{"formula": "SnZrCl6", "sg": "R-3", "xc": "DFT-PBEsol", "static dielectric constant": 37.9}
{"formula": "CrRu2Ga", "sg": "Fm-3m", "xc": "DFT-PBEsol", "volume [Å³/atom]": 13.0}
{"formula": "Mg3Y3CuSi2", "sg": "P-62m", "xc": "DFT-HSE06", "density of states within about 0.2 eV of the Fermi level [states/eV per atom]": 0.190}
{"formula": "Ge3Ga3Sb3SeS2", "sg": "P31m", "case": "-2% [11-20] uniaxial strain", "xc": "rVV10", "lowest optical phonon at the zone centre (negative if imaginary) [cm⁻¹]": 50.75}
{"formula": "ordered Mg0.75Cd0.25O", "sg": "Pmmm", "xc": "DFT-r2SCAN", "density [g/cm³]": 4.976, "mean distance to the nearest neighbour [Å]": 2.119, "lattice constant a [Å]": 3.057, "lattice constant b [Å]": 4.385, "lattice constant c [Å]": 6.208, "mean distance from the Cd site to its 6 nearest neighbours [Å]": 2.267}
{"formula": "KLuPo2", "sg": "P63/mmc", "xc": "DFT-PBEsol", "bulk modulus [GPa]": 27}
{"formula": "ScGaAlN3", "sg": "I4mm", "xc": "DFT-PBEsol", "elastic Debye temperature [K]": 845.2}
{"formula": "rock salt zinc monoxide", "case": "-0.5% [001] uniaxial strain", "xc": "DFT (LDA)", "remark": "without LO-TO splitting", "highest zone-center phonon frequency [cm-1]": 263, "experimental value": "unstrained ZnO (P63mc): highest zone-centre phonon 551.7 cm⁻¹ (single crystal, 10 K, inelastic neutron scattering)"}
{"formula": "LaPd2Al3", "sg": "P6/mmm", "xc": "MACE-MPA-0 (machine-learned potential)", "formation energy [eV/atom]": -0.84}
{"formula": "Mg3Ca", "sg": "Pm-3m", "xc": "rMS-RPBEl", "density of states within about 0.2 eV of the Fermi level [states/eV per atom]": 0.608}
{"formula": "strontium dioxide", "sg": "Cmcm", "xc": "r²SCAN+D4", "remark": "without LO-TO splitting", "highest zone-center phonon frequency [cm-1]": 888, "experimental value": "SrO2 (I4/mmm): highest zone-centre phonon 865 cm⁻¹ (powder, Raman)"}
{"formula": "WRh2Al", "sg": "P4/mmm", "xc": "PET-MAD-S 1.6 (machine-learned potential)", "elastic constant C44 [GPa]": 135.4, "Poisson's ratio (Hill average)": 0.269, "longitudinal speed of sound in a polycrystal [km/s]": 5.481, "transverse speed of sound in a polycrystal [km/s]": 3.083, "elastic Debye temperature [K]": 424.2}
{"formula": "ordered CsK0.5Rb0.5AuP", "sg": "Pm", "xc": "DFT-r2SCAN", "remark": "doubtful", "static dielectric constant": 13.0}
{"formula": "SrTiSb", "sg": "I4/mmm", "case": "+0.5% (110) biaxial strain", "xc": "r²SCAN+SOC", "density of states within about 0.2 eV of the Fermi level [states/eV per atom]": 0.951, "energy relative to the unstrained cell [meV/atom]": 0.455, "mean in-plane stress, positive in tension [GPa]": 0.518}
{"formula": "TiPtSSe3", "sg": "Pm", "xc": "r²SCAN+D3(BJ)", "remark": "without LO-TO splitting", "highest zone-center phonon frequency [cm-1]": 420}
{"formula": "NbNiPd", "sg": "I4mm", "xc": "DFT-HSE06", "remark": "doubtful: differences from other cells or methods may come from unequal k-meshes, smearings or other settings", "lowest optical phonon at the zone centre (negative if imaginary) [cm⁻¹]": 155.4}
{"formula": "RbKAlF5", "sg": "Pmmm", "case": "under +3% shear between [010] and [100]", "xc": "SevenNet-0 (machine-learned potential)", "energy relative to the unstrained cell [meV/atom]": 0.493, "shear stress [GPa]": 0.295}
{"formula": "Ba3GaO4F", "sg": "I4/mcm", "xc": "DFT-r2SCAN", "remark": "without LO-TO splitting", "highest zone-center phonon frequency [cm-1]": 633}
{"formula": "ordered Ba0.5Sr0.5TeO4", "sg": "R-3", "xc": "r²SCAN+D3(BJ)", "mean electron effective mass [m_e]": 0.50}
{"formula": "RbLaIn2Cl6", "sg": "R3", "xc": "DFT-PBEsol", "remark": "without LO-TO splitting", "highest zone-center phonon frequency [cm-1]": 240}
{"formula": "Li4Ta3NbO12", "sg": "Im-3m", "xc": "DFT-r2SCAN", "lowest optical phonon at the zone centre (negative if imaginary) [cm⁻¹]": -230.6, "mean electronic relative permittivity": 4.867, "long-wavelength refractive index (mean over directions)": 2.206, "birefringence (extraordinary less ordinary index)": 0.000}
{"formula": "InGa2B2P5", "sg": "R3m", "xc": "BEEF-vdW", "formation energy [eV/atom]": -0.04}
{"formula": "SrBi2O4", "sg": "C2/m", "case": "-0.75% (100) biaxial strain", "xc": "r²SCAN+D3(BJ)", "computed smallest direct gap [eV]": 3.239}
{"formula": "ordered Si0.5Ge0.5", "sg": "Pmma", "xc": "DFT (LDA)", "computed smallest direct gap [eV]": 0.468}
{"formula": "Zr3Sc2Zn", "sg": "P4/mmm", "xc": "DFT-HSE06", "remark": "without LO-TO splitting", "highest zone-center phonon frequency [cm-1]": 191}
{"formula": "V2Ga3", "sg": "C2/m", "xc": "HSE12", "computed band gap [eV]": 0.00}
{"formula": "LiScSn2O6", "sg": "R3", "case": "-2.4% [0001] uniaxial strain", "xc": "DFT-r2SCAN", "computed smallest direct gap [eV]": 3.638}
{"formula": "TaCuGeSi", "sg": "P4/nmm", "xc": "SevenNet-l3i5 (machine-learned potential)", "shear modulus (Hill average) [GPa]": 61.33, "Young's modulus (Hill average) [GPa]": 164.1, "elastic constant C11 [GPa]": 227.0, "elastic constant C12 [GPa]": 142.6, "elastic constant C13 [GPa]": 133.3, "elastic constant C33 [GPa]": 241.3}
{"formula": "InGa2BP3Sb", "sg": "Amm2", "xc": "DFT-PBEsol", "formation energy [eV/atom]": -0.13}
{"formula": "SnPb2CGe2", "sg": "I-4m2", "xc": "DFT-HSE06", "density of states within about 0.2 eV of the Fermi level [states/eV per atom]": 0.171}
{"formula": "hafnium digermanide", "sg": "Cmcm", "case": "-1.5% (001) biaxial strain", "xc": "HISS", "volume [Å³/atom]": 17.2, "experimental value": "unstrained HfGe2 (Cmcm): volume 18.03 Å³/atom (diffraction)"}
{"formula": "ZnIn2SnN4", "sg": "I-4", "xc": "MACE-MPA-0+D3(BJ) (machine-learned potential)", "bulk modulus [GPa]": 139}